Calculated properties

At the HSE06 level, cubic lanthanum ferrite shows a volume of 12.0 Å3/atom. As measured, LaFeO3 (Pnma) has a volume of 12.11 Å³/atom (diffraction).
According to PBEsol, SnB2TiS6 (R-3) has a volume of 19.5 Å3/atom.
According to SevenNet-l3i5 (machine-learned potential), ZrNi6P4 (P-6m2) has a volume of 12.0 Å3/atom.
At the MACE-MPA-0 (machine-learned potential) level, Na3Ca3P2Sb (P-62m) shows a volume of 24.9 Å3/atom.
At the PET-OMAD-S (machine-learned potential) level, SrZrSi2O7 (C2) ((001)-plane biaxial strain: +2%) shows a volume of 13.1 Å3/atom. In experiments on unstrained SrZrSi2O7 (P21/c), the volume is 13.28 Å³/atom (295 K, diffraction).
According to mBEEF, HfTiInN (P-3m1) has a volume of 15.3 Å3/atom.
At the rigid-ion Morse (force field) level, BaMgO2 (P4/nmm) (at a pressure of 12 GPa) shows a volume of 13.7 Å3/atom.
According to HSE06, IrCuZnSn (I-4m2) has a volume of 15.1 Å3/atom.
At the r2SCAN level, Sc2Si3Ge (R-3m) shows a volume of 16.5 Å3/atom.
According to mBEEF, magnesium cyanamide (MgCN2) (R-3m) ((11-20)-plane biaxial strain: -1%) has a volume of 10.8 Å3/atom.
At the PBEsol level, calcite-type gallium borate shows a volume of 8.6 Å3/atom. As measured, it has a volume of 8.53 Å³/atom (100 K, diffraction).
According to HSE06, In2Ga3P4Sb (R3m) ((0001)-plane biaxial strain: -1.6%) has a volume of 23.6 Å3/atom.
According to PBEsol, GaPOS3 (P1) has a volume of 20.5 Å3/atom.
At the r2SCAN level, scandium vanadate (ScVO4) (Cmcm) shows a volume of 13.1 Å3/atom. Measurements on ScVO4 (I41/amd) find a volume of 11.79 Å³/atom (296 K, diffraction).
At the PBEsol level, Ag2CuGeS4 (I-4) shows a volume of 20.1 Å3/atom.
At the PBEsol level, GaBAs2 (P-4m2) (at a pressure of 3 GPa) shows a volume of 17.3 Å3/atom.